DFT results

| Formula | Symmetry | System | experiment | Functional | Remark | Result |
|---|---|---|---|---|---|---|
| KInP2S7 | C2 | -3% biaxial strain in the (010) plane | unstrained KInP2S7 (C2): volume 24.74 Å³/atom (diffraction) | MACE-MPA-0 (machine-learned potential) | - | volume 25.5 Å³ per atom |
| Pb2CdI6 | P3m1 | - | - | rev-vdW-DF2 | - | lowest optical phonon at the zone centre (negative if imaginary) 14.96 cm⁻¹ |
| cubic gold | No. 229 | - | - | AM05 | - | density of states within about 0.2 eV of the Fermi level 0.280 states/eV per atom; mean Fermi velocity 14.10 10⁵ m/s; elastic constant C11 163.5 GPa; elastic constant C12 172.9 GPa; elastic constant C44 73.59 GPa |
| cubic spinel zinc indate | - | +2% uniaxial strain along [110] | - | PBEsol | - | density 6.642 g/cm³; mean distance to the nearest neighbour 2.071 Å; shortest distance from O to its first shell of neighbours 2.022 Å; longest distance from O to its first shell of neighbours 2.194 Å; mean transverse strain -0.634 % |
| C15 HfV2 | Fd-3m | - | - | optB88-vdW | - | density of states at the Fermi level 2.248 states/eV per atom |
| tetragonal PbCaSn2O6 | No. 123 | - | - | PBEsol | doubtful | hole mass (harmonic mean over directions) 1.716 m_e |
| rhombohedral Al4PAs2Sb | No. 160 | +1% uniaxial strain along [0001] | - | r²SCAN | - | lowest optical phonon at the zone centre (negative if imaginary) 54.29 cm⁻¹ |
| triclinic ScAlGa6O12 | No. 1 | +0.75% biaxial strain in the (001) plane | - | PBE | - | calculated band gap 2.43 eV |
| tetragonal Ag3Au5 | No. 139 | - | - | EAM (force field) | - | bulk modulus 148 GPa |
| rhombohedral Ga7N3As3P | No. 160 | - | - | LDA | - | energy of formation -0.22 eV per atom |
| tetragonal Sr2PbSnO6 | No. 123 | at 4 GPa | - | LDA | - | lattice constant a 5.762 Å; lattice constant c 4.075 Å; density 7.329 g/cm³; mean distance to the nearest neighbour 2.184 Å; mean distance from the Pb site to its 6 nearest neighbours 2.067 Å |
| rock-salt zinc oxide | No. 225 | - | ZnO (hexagonal, P63mc): band gap 3.3 eV | GW (G0W0 from PBE) | - | calculated band gap 2.29 eV |
| Hf3Ti2Te10 | P-3m1 | - | - | PBE | doubtful: it includes the strain energy of another functional's geometry | energy of formation -0.78 eV per atom |
| monoclinic SnZnO2 | No. 8 | - | - | HSE06@PBE | - | calculated smallest direct gap 2.239 eV |
| palmierite-type barium orthovanadate | - | - | - | PBE+U | - | net moment 0.00 μB per atom |
| rhombohedral In6WO12 | No. 148 | +2% uniaxial strain along [11-20], other dimensions held | - | r²SCAN | - | calculated smallest direct gap 2.625 eV |
| trigonal titanium disulfide | No. 164 | +3% biaxial strain in the (0001) plane | unstrained TiS2 (P-3m1): volume 18.96 Å³/atom (diffraction) | GFN1-xTB (tight binding) | doubtful: it relaxed to a cell whose proportions differ from the given one's by over 8% | volume 18.0 Å³ per atom |
| gahnite (zinc aluminate) | - | -1.6% biaxial strain in the (001) plane | - | rigid-ion Morse (force field) | - | energy relative to the unstrained cell 3.595 meV/atom; mean in-plane stress, positive in tension -3.952 GPa |
| tetragonal MoAg | No. 129 | - | - | LDA | - | energy of formation 0.38 eV per atom |
| β-germanium telluride | - | - | - | HSE06@PBE | doubtful: the step to a band edge, which was taken from another method's bands, may not hold here | calculated smallest direct gap 0.354 eV |
| BaY2FeO5 | Immm | - | - | LDA+U | - | largest spin moment on one atom 3.656 μB |
| orthorhombic Al3NbO7 | No. 65 | - | - | PBE | - | density 4.050 g/cm³; mean distance to the nearest neighbour 1.895 Å; lattice constant a 6.333 Å; lattice constant b 9.772 Å; lattice constant c 3.788 Å; mean distance from the Al site to its first shell of neighbours 2.161 Å |
| trigonal GaBN2 | No. 156 | - | - | HSE06 | - | calculated band gap 4.79 eV |
| monoclinic InGaAl2O6 | No. 8 | -2% uniaxial strain along [100] | - | SevenNet-0 (machine-learned potential) | - | energy relative to the unstrained cell 1.093 meV/atom; uniaxial stress, positive in tension -1.408 GPa |